rock-salt YbSe / r²SCAN / E$_{form}$ -2.27 eV per atom; vs experimental value: formation enthalpy = -443.9 kJ/mol, or -2.3004 eV/atom (298 K)
magnetite (Fe3O4) [Fd-3m] / rev-vdW-DF2 / magnetic moment 0.57 μ_B/atom; vs experimental value: saturation moment per atom = 0.57 μB (inverse spinel, 0 K, rounded value)
Tl$_3$AsSe$_3$ [R3m] / r²SCAN / mean atomic volume 30.1 Å3/atom; vs experimental value: volume = 28.50 Å³/atom (diffraction)
laurite (RuS$_2$) / HSE06 / lattice parameter a 5.599 Å; vs experimental value: a = 5.612 Å (pyrite type, X-ray diffraction)
orthorhombic BaH$_2$ / HSE06+D3 / mean atomic volume 17.4 Å3/atom; vs experimental value: volume = 18.54 Å³/atom (diffraction)
BaAg2SnS4 [I222] / PBE / lattice parameter a 6.856 Å / b 7.348 Å / c-axis lattice parameter 8.297 Å; vs experimental value: a = 6.854, b = 7.127, c = 8.117 Å (diffraction, on the paper's own axes)
CaTa4O11 [P6322] / r²SCAN / E$_{form}$ -3.21 eV per atom
ZrW$_2$O$_8$ [P2$_1$3], geometry optimized with r2SCAN / an optimally tuned hybrid with spin-orbit coupling / calculated smallest direct band-gap energy E$_g$,dir 6.30 eV; vs experimental value: optical gap = 4.0 eV (at an unstated temperature)
wurtzite MgTe [P63mc], on the r2SCAN+rVV10 structure / evGW0 / calculated band gap 4.30 eV; vs experimental value: band gap = 3.49 eV (β, wurtzite, direct)
Ca2Mg5Si8O22(OH)2 [C2/m] / BLYP / ion-clamped dielectric constant 2.68
BaAl4Se7 [Pc] / PBE / calculated band gap 2.47 eV
Na$_2$MnGe$_2$Se$_6$ [I4/mcm] / LDA / lattice parameter a 7.543 Å / c-axis lattice parameter 18.368 Å; vs experimental value: a = 7.772, c = 19.077 Å (153 K, diffraction)